{"compound": "GeO8SiZr2", "space_group": "I-4, #82", "method": "PET-OMat-S (machine-learned potential)", "volume per atom [Å^3/atom]": 10.4}
{"compound": "MoNb3S7Se", "space_group": "P3m1, #156", "method": "DFT-LDA", "volume per atom [Å^3/atom]": 18.4}
{"compound": "O2Si", "space_group": "Pna2_1, #33", "system": "uniaxial strain ε = +3.6% along [010]", "expt.": "unstrained O2Si (P3221): volume 12.55 Å³/atom (diffraction)", "method": "PET-OMat-S (machine-learned potential)", "volume per atom [Å^3/atom]": 16.1}
{"compound": "Cu2MgSnTe4", "space_group": "I-4, #82", "method": "PET-MAD-S 1.6 (machine-learned potential)", "volume per atom [Å^3/atom]": 30.0}
{"compound": "CoAg2Al", "space_group": "P3m1", "method": "MACE-MPA-0 (machine-learned potential)", "volume per atom [Å^3/atom]": 15.4}
{"compound": "AlCo4Ta", "space_group": "P-3m1, #164", "system": "antiferromagnetic order between adjacent (11-20) planes", "method": "GGA-PBEsol", "remark": "doubtful: the cell isn't fully relaxed", "volume per atom [Å^3/atom]": 11.8}
{"compound": "Ba2BiNbO6", "space_group": "P4/mmm, #123", "system": "under an applied pressure of 7.5 GPa", "method": "r²SCAN", "volume per atom [Å^3/atom]": 15.0}
{"compound": "ordered Hf0.75Zr0.25O2", "space_group": "I-42m, #121", "method": "GGA-PBE", "volume per atom [Å^3/atom]": 11.3}
{"compound": "Co7Rh", "space_group": "C2/m, #12", "system": "uniaxial strain ε = -2% along [001]", "method": "GGA-PBEsol", "volume per atom [Å^3/atom]": 10.8}
{"compound": "BiLi2NbO6", "space_group": "R3, #146", "system": "(0001) in-plane biaxial strain of -0.5%", "method": "GGA-PBEsol", "volume per atom [Å^3/atom]": 11.7}
{"compound": "Si2Sr", "space_group": "P6/mmm, #191", "expt.": "Si2Sr (P4332): volume 23.26 Å³/atom (diffraction)", "method": "GGA-PBEsol", "volume per atom [Å^3/atom]": 22.1}
{"compound": "NbTi2S6", "space_group": "P-3m1", "system": "at 3 GPa", "method": "r²SCAN+rVV10", "volume per atom [Å^3/atom]": 18.1}
{"compound": "Hf2SnSiO8", "space_group": "I-4m2", "system": "-1.5% biaxial strain in the (001) plane", "method": "PET-OMAD-S (machine-learned potential)", "volume per atom [Å^3/atom]": 11.6}
{"compound": "Fe4CoNi3", "space_group": "P4mm", "system": "+2.4% biaxial strain in the (100) plane", "method": "PET-OMat-S (machine-learned potential)", "volume per atom [Å^3/atom]": 11.6}
{"compound": "β-Bi2O3", "expt.": "volume 16.91 Å³/atom (diffraction)", "method": "GGA-PBEsol", "volume per atom [Å^3/atom]": 16.8}
{"compound": "ordered Ge0.75Si1.25C", "space_group": "P3m1, #156", "system": "under an applied pressure of 1.5 GPa", "method": "GFN1-xTB (tight binding)", "volume per atom [Å^3/atom]": 15.5}
{"compound": "BiNbO6Pb2", "space_group": "Amm2, #38", "system": "uniaxial strain ε = -1% along [001]", "method": "CHGNet 0.3.0 (machine-learned potential)", "volume per atom [Å^3/atom]": 18.4}
{"compound": "Cd2MgSeTe2", "space_group": "P3m1", "system": "-1% biaxial strain in the (0001) plane", "method": "GGA-PBE", "volume per atom [Å^3/atom]": 32.9}
{"compound": "Cu2Zn", "space_group": "I4/mmm, #139", "method": "r²SCAN", "volume per atom [Å^3/atom]": 12.2}
{"compound": "Au2Cl6CsLi", "space_group": "I-4m2, #119", "system": "under an applied pressure of 4.5 GPa", "method": "GGA-PBEsol", "volume per atom [Å^3/atom]": 23.7}
{"compound": "Ag5In3O4", "space_group": "C2/m, #12", "method": "GGA-PBE", "volume per atom [Å^3/atom]": 20.4}
{"compound": "ordered Sn0.5Ge0.25Si0.25", "space_group": "Pmm2, #25", "system": "uniaxial strain ε = +1% along [001]", "method": "GFN1-xTB (tight binding)", "volume per atom [Å^3/atom]": 27.7}
{"compound": "Cu2KSe4V", "space_group": "Ama2, #40", "expt.": "volume 24.37 Å³/atom (293 K, diffraction)", "method": "GGA-PBE", "volume per atom [Å^3/atom]": 25.7}
{"compound": "CuHf5Sn3", "space_group": "P6_3/mcm, #193", "system": "under an applied pressure of 2 GPa", "method": "GGA-PBEsol", "volume per atom [Å^3/atom]": 19.6}
{"compound": "TiVO4", "space_group": "Pnc2", "system": "-2% uniaxial strain along [001]", "method": "r²SCAN", "remark": "doubtful: the run may have ended in a false, metastable or unconverged electronic or spin state", "volume per atom [Å^3/atom]": 9.9}
{"compound": "GeSc2SeTe3", "space_group": "Imm2, #44", "method": "AM05", "volume per atom [Å^3/atom]": 26.8}
{"compound": "wurtzite CdTe", "space_group": "P63mc", "system": "at 0.5 GPa", "expt.": "CdTe (F-43m) at ambient pressure: volume 34.01 Å³/atom (diffraction)", "method": "GGA-PBEsol", "volume per atom [Å^3/atom]": 34.0}
{"compound": "SiGa", "space_group": "I-4m2", "method": "PET-OMAD-S (machine-learned potential)", "volume per atom [Å^3/atom]": 16.6}
{"compound": "B2 AuMn", "space_group": "Pm-3m", "method": "GGA-PBEsol", "remark": "not the ground state", "volume per atom [Å^3/atom]": 15.9}
{"compound": "ZnSiO3", "space_group": "Imm2", "system": "-1% uniaxial strain along [010]", "expt.": "unstrained ZnSiO3 (C2/c): volume 11.05 Å³/atom (diffraction)", "method": "rigid-ion Morse (force field)", "volume per atom [Å^3/atom]": 9.0}
{"compound": "Ru", "system": "(0001) in-plane biaxial strain of +1.5%", "expt.": "unstrained Ru (P63/mmc): volume 13.57 Å³/atom (diffraction)", "method": "GGA-PBEsol", "volume per atom [Å^3/atom]": 13.6}
{"compound": "AuPdSn8", "space_group": "C222, #21", "system": "uniaxial strain ε = -1.5% along [010]", "method": "revPBE", "volume per atom [Å^3/atom]": 26.3}